Relaxed structures from a DFT study of interstitial O in CdSe (P63mc)

They can include metastable forms and reference structures, such as a clean host or a free molecule. Learned potentials proposed many of the starting structures, and made any amorphous part.

A periodic cell (Cd24OSe24, charge -2), relaxed in r2SCAN+rVV10 with forces of up to 0.13 eV/Å left:
49
Lattice="8.6326 0 -7.0431 -4.3163 7.476 -7.0431 4.3163 7.476 7.0431" pbc="T T T"
O 4.304 7.461 -13.175
Cd 4.327 5.144 -10.598
Cd 2.299 8.695 -10.584
Cd 6.408 8.661 -10.572
Se 4.224 5.064 -7.91
Se 6.413 8.596 -7.89
Se 2.254 8.734 -7.9
Cd 8.582 9.842 -7.096
Cd 6.507 6.093 -7.024
Cd 2.008 6.227 -7.032
Cd 4.369 10.063 -7.031
Cd 8.614 2.009 -6.9
Cd -2.582 6.436 -6.901
Cd 6.842 13.924 -6.872
Se 4.442 2.512 -4.471
Se -0.03 9.899 -4.455
Se 8.611 10.08 -4.453
Se 2.181 6.181 -4.365
Se 6.551 6.275 -4.359
Se 4.286 9.998 -4.36
Se 8.683 2.663 -4.256
Se -1.992 6.149 -4.258
Se 6.325 13.654 -4.224
Cd 2.268 1.266 -3.629
Cd 4.394 4.983 -3.542
Cd 2.138 8.698 -3.539
Cd 6.5 8.791 -3.537
Cd 0.091 4.89 -3.327
Cd 8.724 5.102 -3.337
Cd 4.201 12.451 -3.32
Se 2.325 1.334 -1.037
Se 10.587 8.803 -1.039
Se -0.042 12.238 -1.033
Se 4.392 5.028 -0.889
Se 2.135 8.608 -0.888
Se 6.364 8.759 -0.887
Se -0.014 4.692 -0.711
Se 8.85 5.116 -0.714
Se 4.05 12.57 -0.703
Cd 4.406 2.514 -0.06
Cd 8.528 10.038 -0.074
Cd 2.104 6.09 -0.043
Cd 6.584 6.248 -0.036
Cd 4.202 10.037 -0.03
Se 6.462 6.226 2.605
Se 2.185 6.285 2.591
Se 4.375 9.961 2.606
Cd 4.307 4.94 3.421
Cd 2.147 8.797 3.417

A periodic cell (Cd24OSe24), relaxed in r2SCAN+rVV10 with forces of up to 0.16 eV/Å left:
49
Lattice="8.6326 0 -7.0431 -4.3163 7.476 -7.0431 4.3163 7.476 7.0431" pbc="T T T"
Cd 4.323 4.997 -10.502
Cd 2.169 8.729 -10.484
Se 4.26 4.993 -7.865
Se 2.249 8.666 -7.853
Se 6.47 8.673 -7.892
Cd 2.084 6.184 -6.96
Cd 6.455 6.192 -7.006
Cd 8.612 9.9 -7.002
Cd 4.369 9.951 -6.973
Cd 6.422 13.662 -6.99
Cd 8.421 2.357 -6.863
Cd 0.226 10.004 -6.917
Se 4.399 2.529 -4.424
Se 6.496 6.261 -4.36
Se 8.646 9.989 -4.361
Se 8.644 2.514 -4.265
Se -2.112 6.185 -4.283
Se 2.154 6.216 -4.321
Se 0.025 9.964 -4.322
Se 4.331 9.984 -4.33
Se 6.487 13.723 -4.349
Cd 4.35 5.002 -3.5
Cd 8.644 5.022 -3.462
Cd -2.144 8.694 -3.503
Cd 2.185 8.714 -3.462
Cd 6.5 8.743 -3.474
Cd -0.007 12.468 -3.476
Cd 4.338 12.48 -3.465
Cd 0.045 4.912 -3.402
Se 2.375 1.885 -1.19
Se 4.343 4.989 -0.86
Se 10.687 8.64 -0.909
Se -0.063 4.855 -0.771
Se 8.589 4.959 -0.824
Se 2.119 8.634 -0.828
Se 6.414 8.765 -0.835
Se -0.095 12.38 -0.845
Se 4.19 12.535 -0.825
O 1.331 0.757 -0.193
Cd 2.122 6.108 0.015
Cd 6.46 6.269 0.004
Cd 4.217 10.006 -0.018
Cd 8.612 9.97 -0.022
Cd 1.983 13.643 0.139
Se 4.329 9.962 2.616
Se 2.167 6.22 2.659
Se 6.476 6.185 2.651
Cd 6.545 8.691 3.328
Cd 2.186 8.721 3.489

A periodic cell (Cd24OSe24, charge +1, atomic moments summing to 0.7 μB), relaxed in r2SCAN+rVV10 with forces of up to 0.21 eV/Å left:
49
Lattice="8.6326 0 -7.0431 -4.3163 7.476 -7.0431 4.3163 7.476 7.0431" pbc="T T T"
Cd 2.226 8.723 -10.565
Cd 4.365 5.034 -10.532
Se 4.295 5.042 -7.892
Se 2.21 8.638 -7.929
Se 6.535 8.715 -7.845
Cd 2.091 6.187 -6.969
Cd 6.46 6.232 -6.974
Cd -2.198 6.278 -6.987
Cd 4.325 9.845 -6.979
Cd 0.162 9.963 -6.987
Cd 4.222 2.651 -6.913
Cd 6.432 13.283 -6.939
Se -2.12 6.256 -4.352
Se 0.084 9.957 -4.35
Se 6.495 13.705 -4.372
Se 4.377 2.516 -4.325
Se 8.714 2.498 -4.291
Se 2.21 6.236 -4.335
Se 6.518 6.246 -4.345
Se 4.363 9.987 -4.343
Se 8.655 9.992 -4.308
Cd 0.035 5.005 -3.518
Cd 4.371 5.011 -3.457
Cd 6.482 8.718 -3.461
Cd 0.072 12.435 -3.487
Cd 2.229 1.25 -3.444
Cd 8.644 4.993 -3.442
Cd -2.063 8.731 -3.443
Cd 2.227 8.722 -3.443
Cd 4.348 12.467 -3.436
Se 10.254 8.376 -1.074
Se -0.062 4.95 -0.875
Se 2.321 1.26 -0.821
Se 8.507 4.874 -0.816
Se 4.317 4.965 -0.825
Se 2.218 8.672 -0.793
Se 6.525 8.7 -0.819
Se 0.034 12.404 -0.841
Se 4.266 12.434 -0.806
O 11.917 8.486 -0.614
Cd 2.121 6.158 -0.014
Cd 6.417 6.236 0.1
Cd 0.07 9.921 0.064
Cd 4.371 9.95 0.052
Cd 0.316 2.61 0.161
Se 2.194 6.118 2.642
Se 6.521 6.251 2.722
Se 4.388 9.969 2.713
Cd 2.211 8.651 3.173
